crystal	space group	system	method	remark	result	observed
orthorhombic vanadium tungsten silicide VWSi4	F222	-	MACE-MPA-0 (machine-learned potential)	-	B_0 245 GPa	-
L12 lanthanum tristannide	-	-	AM05	doubtful	average electron speed at the Fermi level 6.358 10⁵ m/s	-
hexagonal Mo1 Se2 Te2 W1	P-6m2	+2% uniaxial strain along [11-20]	rev-vdW-DF2	-	calculated lowest direct bandgap 0.714 eV	-
rhombohedral magnesium zinc tin oxide MgZnSn2O6	R3	-	PBEsol	-	volume per atom 11.4 Å3/atom	-
orthorhombic Au2 Br1 I1	Amm2	-1% biaxial strain in the (010) plane	PBE+D3	doubtful: it includes the strain energy of another functional's geometry	energy difference ΔE with respect to the unstrained lattice 2.236 meV per atom	-
tetragonal potassium manganese antimonide KMnSb	P4/nmm	-	r²SCAN	-	volume per atom 29.6 Å3/atom	volume = 29.00 Å³/atom (diffraction)
Li2TiF6	P42/mnm	-1% uniaxial strain along [100]	PBE	-	volume per atom 11.2 Å3/atom	unstrained Li2TiF6 (P42/mnm): volume = 10.64 Å³/atom (diffraction)
cubic Ti2MnOs intermetallic	Fm-3m	at 4.5 GPa	revPBE	-	density of states N(E) averaged over approximately E_F ± 0.2 eV 0.656 states/eV per atom; average electron speed at the Fermi level 4.345 10⁵ m/s; spin polarisation in the vicinity of the Fermi level -24.60 %; maximum atom-resolved spin moment 0.619 μ_B	-
monoclinic F3 In4 N3	C2	-	SevenNet-0 (machine-learned potential)	-	B_0 106 GPa	-
trigonal Ga4 S2 Se1 Te1	P3m1	-	LDA	-	volume per atom 23.4 Å3/atom	-
hexagonal scandium bismuth antimonide Sc6BiSb	P-6m2	-	PBE	-	volume per atom 23.1 Å3/atom	-
VC	P-6m2	-2% biaxial strain in the (0001) plane	MACE-MPA-0 (machine-learned potential)	-	lowest ω_opt(Γ) (< 0 if imaginary) 505.3 cm-1	-
tetragonal zirconium niobium nitride ZrNbN2	P4/mmm	+0.75% uniaxial strain along [100]	PBE	-	density of states N(E) averaged over approximately E_F ± 0.2 eV 0.466 states/eV per atom; energy difference ΔE with respect to the unstrained lattice 0.601 meV per atom; uniaxial stress (tension positive) 2.400 GPa	-
tetragonal As1 Br1 Na4	I4/mmm	-3% biaxial strain in the (001) plane	PET-OMAD-S (machine-learned potential)	-	volume per atom 26.7 Å3/atom	-
orthorhombic Y2Zr3Al3 intermetallic	Amm2	+2% biaxial strain in the (010) plane	PBE	-	cell length a 5.107 Å; lattice parameter b 6.357 Å; unit-cell parameter c 11.29 Å; mass density 4.824 g/cc; average nearest-neighbor distance 3.000 Å; shortest bond length from Al to its first coordination sphere 2.943 Å	-
SiGe	P-6m2	-0.8% uniaxial strain along [11-20]	Tersoff (force field)	-	volume per atom 21.2 Å3/atom	-
trigonal Br1 I3 Pb2	P3m1	-	PBE+D3(BJ)	-	lowest ω_opt(Γ) (< 0 if imaginary) 16.54 cm-1; ⟨ε_∞⟩ 5.828; polarization-averaged long-wavelength refractive index 2.414	-
monoclinic Cu2 S1 Te1	Cm	on the lattice of Mn2STe	PBEsol	-	average nearest-neighbor distance 2.316 Å; d_avg (Cu site to first-shell neighbours) 2.302 Å	-
BaMnPAs	I4/mmm	-0.8% biaxial strain in the (110) plane	PET-OMat-S (machine-learned potential)	-	volume per atom 21.9 Å3/atom	-
cubic titanium nickel antimonide TiNiSb	F-43m	-	AM05	-	density of states N(E) averaged over approximately E_F ± 0.2 eV 1.077 states/eV per atom; average electron speed at the Fermi level 2.522 10⁵ m/s	-
hexagonal cadmium(II) telluride	-	-	HSE06@PBE	-	calculated band gap 1.50 eV	CdTe (P63mc): band gap = 1.47 eV (film, UV-Vis absorption)
InI	P63/mmc	-	LDA	doubtful: it includes the strain energy of another functional's geometry	energy per atom referenced to the Cmcm structure 160.0 meV per atom	-
orthorhombic Ag3Cu3Sn2 intermetallic	Amm2	+0.8% biaxial strain in the (001) plane	PBEsol	doubtful	energy difference ΔE with respect to the unstrained lattice 0.835 meV per atom	-
Hf1 S2 Se2 W1	-	2D sheet, on the lattice of HfZrS2Se2	PBE	-	average nearest-neighbor distance 2.544 Å; thickness d from the bottommost to the topmost atom 3.127 Å; average distance from the W site to its 6 nearest neighbors 2.575 Å	-
hexagonal AgHgIn6 intermetallic	P-6m2	-	PET-MAD-S 1.6 (machine-learned potential)	doubtful: it relaxed to a cell whose proportions differ from the given one's by over 8%; without LO-TO splitting	highest optical phonon frequency at Γ 135 cm-1	-
Ge2BiSbTe5	R3m	-1% biaxial strain in the (0001) plane	r2SCAN+rVV10	-	calculated lowest direct bandgap 0.311 eV	-
calcite-type vanadium(III) borate	-	-	r²SCAN	-	heat of formation -2.67 eV per atom	-
trigonal yttrium scandium indium nitride YScInN3	P3m1	-	PBE	without LO-TO splitting	highest optical phonon frequency at Γ 574 cm-1	-
monoclinic lithium silver magnesium telluride LiAgMgTe2	C2/m	-	PET-OMat-S (machine-learned potential)	-	G_VRH 11.35 GPa; aggregate Young's modulus Y (VRH) 30.12 GPa	-
infinite-layer CaCuO2	-	-4.5% biaxial strain in the (100) plane	PBEsol+D3(BJ)	doubtful	average of the two in-plane principal stresses (tension taken as positive) -15.52 GPa	-
LiAgIn2S4	I-4	-	PBEsol	doubtful	static dielectric constant κ 9.3	-
tetragonal tungsten molybdenum oxide WMoO6	P4cc	-1% biaxial strain in the (001) plane	PBEsol	-	cell length a 5.145 Å; unit-cell parameter c 7.980 Å; mass density 5.908 g/cc; average nearest-neighbor distance 1.812 Å; shortest bond length from O to its first coordination sphere 1.714 Å; maximum distance from O to its first-shell neighbors 1.898 Å	-